First-principles data

NiPdSi2 (P21/m) (+1.5% biaxial strain in the (001) plane) was studied in GGA-PBEsol, where its maximum distance from Si to its first-shell neighbors equals 2.756 Å and its out-of-plane strain normal to (001) equals -1.045 %.
Within r²SCAN, ordered In0.2Ga0.2Al0.6As (R3m) (remark: doubtful: it includes the strain energy of another functional's geometry) is found to have an E_form of -0.5 eV per atom.
hexagonal BN (+0.8% uniaxial strain along [1-100]) was studied in GFN1-xTB (tight binding), where its strain-induced change in total energy equals 1.399 meV atom⁻¹ and its uniaxial stress (tension positive) equals 6.115 GPa.
CdGeSTe (R3m) was studied in PET-OMat-S (machine-learned potential) (remark: without LO-TO splitting), where its top zone-centre optical mode equals 200 cm⁻¹.
VTiHf2O8 (Cm) (-2.25% uniaxial strain along [001]) was studied in PBE+U, where its maximum local spin moment equals 1.055 Bohr magnetons.
Within GGA-PBEsol, marcasite-type FeSe2 (Pnnm) is found to have a volume per atom of 16 Å³ per atom. Experiment gives it a volume of 16.61 Å³/atom (diffraction).
hexagonal ε-NbN (started as P63/mmc (form 1)) was studied in MACE-MPA-0 (machine-learned potential), where its volume per atom equals 11 Å³ per atom. In the lab, NbN (Fm-3m) shows a volume of 10.52 Å³/atom (diffraction).
Within GGA-PBE, ordered Rb0.5Li0.5TaO3 (Amm2) (-3% biaxial strain in the (001) plane) is found to have a unit cell dimension a of 7.735 Å, a length of lattice vector b of 5.507 Å, a c-axis lattice parameter of 5.954 Å, a ρ of 7.206 g/cm3, a mean nearest-neighbour distance of 1.991 Å and a min. Li–1NN distance of 1.914 Å.
Within GGA-PBEsol, SiO2 (P6222) (+1.5% uniaxial strain along [1-100]) is found to have a strain-induced change in total energy of 1.165 meV atom⁻¹ and a uniaxial stress (tension positive) of 1.905 GPa.
An atomically thin sheet of Bi2SnTe4 (on the lattice of GeBi2Te4) was studied in LDA (remark: without LO-TO splitting), where its top zone-centre optical mode equals 154 cm⁻¹.
Within GGA-PBE, MnTiB3C (Pbam) is found to have a volume per atom of 8 Å³ per atom.
Within GGA-PBE, ordered Al0.5In0.5N (P4/mmm) (at 3 GPa) (remark: doubtful) is found to have an average electron effective mass of 0.19 m₀.
GaAlN2 (P3m1) (-2.4% biaxial strain in the (0001) plane) was studied in PET-OMAD-S (machine-learned potential), where its strain-induced change in total energy equals 17.47 meV atom⁻¹ and its average in-plane stress (tensile positive) equals -11.04 GPa.
Within rVV10, B2NAs (C2/m) (-1% biaxial strain in the (001) plane) is found to have a density of electronic states g(E) within roughly 0.2 eV on either side of the Fermi level of 0.135 states/eV per atom, a strain-induced change in total energy of 2.138 meV atom⁻¹ and an average in-plane stress (tensile positive) of -2.727 GPa.
CoPd (P-6m2) was studied in r²SCAN, where its net magnetization equals 1.2 μB per atom. In the lab, CoPd (alloy, Fm-3m) shows a saturation moment per atom of 1.165 μB (magnetic induction).
Au3AgO2 (R-3m) was studied in PBE+U+D3(BJ), where its Debye temperature derived from elastic moduli equals 111.3 K.